## K3NaO6Te2 (P-3), -3.6% (0001) biaxial strain
HSE06 results
calculated minimum vertical band gap: 5.018 eV

## CaCu5 (P6/mmm)
r2SCAN results
lattice parameter a: 5.075 Å
lattice parameter c: 3.987 Å
density ρ: 6.680 g/cm3
average distance from each atom to its closest neighbor: 2.550 Å
measured: a = 5.092, c = 4.086 Å (CaCu5 type, at 83.1 at.% Cu)

## CdSSeZn (P3m1)
LDA results
directionally averaged hole effective mass (harmonic mean): 0.221 m0

## Al2GaInN4 (I-4), uniaxial strain ∥ [100]: +2.4%
LDA results
energy relative to the unstrained structure: 3.369 meV/atom
uniaxial stress σ (positive in tension): 4.059 GPa

## PdTe2 (Pa-3)
vdW-DF-cx results
remark: doubtful: it includes the strain energy of another functional's geometry
E_f: -0.25 eV/atom
measured: PdTe2 (P-3m1): formation enthalpy -75.75 kJ/mol (298.15 K, solution calorimetry)

## GeO4Zr (P-4m2)
PBEsol results
remark: doubtful
directionally averaged hole effective mass (harmonic mean): 1.587 m0

## Hf4N7Ti3 (R-3m), under uniaxial strain of +4.5% in the [0001] direction, other dimensions fixed
r2SCAN results
average distance from each atom to its closest neighbor: 2.227 Å
shortest Hf nearest-neighbour distance: 2.248 Å
longest Hf–neighbour distance in the first coordination sphere: 2.286 Å

## TaN (P63mc)
PW91 results
remark: doubtful: it includes the strain energy of another functional's geometry
ΔE (vs. P-62m phase): 412.0 meV/atom

## Nb3AsP2 (Cm)
PBE results
average DOS within approximately ±0.4 eV of the Fermi level: 0.289 states/eV per atom

## AgInW2O8 (P2/c), -0.8% biaxial strain in the (001) plane
r2SCAN results
energy relative to the unstrained structure: 1.051 meV/atom
average of the two in-plane principal stresses (tension taken as positive): -1.436 GPa

## GeS, freestanding sheet
HSEsol results
ionization energy: 5.23 eV

## RbKSn2O3 (R-3m), -1% biaxial strain in the (0001) plane
PBE results
calculated minimum vertical band gap: 0.958 eV

## Fe2Ru3Ni3 (Pmmm), -2.4% uniaxial strain along [010]
PBEsol results
longest Ni–neighbour distance in the first coordination sphere: 2.588 Å
average transverse strain: 0.928 %

## layered CoLiO2
MACE-MPA-0+D3(BJ) (machine-learned potential) results
volume per atom: 8.3 Å3/atom
measured: volume 8.04 Å³/atom (298 K, diffraction)

## InGaSeTe (R3m)
r²SCAN+rVV10 results
remark: doubtful: it includes the strain energy of another functional's geometry
E_f: -0.52 eV/atom

## SiZrCN (P4/mmm)
r2SCAN results
volume per atom: 11.2 Å3/atom